rocksalt europium monoxide; DFT-r2SCAN; energy of formation: -3.03 eV/atom; vs measured: formation enthalpy -592 kJ/mol (298 K)
CrVO4-type indium phosphate; DFT-r2SCAN; volume: 12.1 Å³/atom; vs measured: volume 11.75 Å³/atom (diffraction)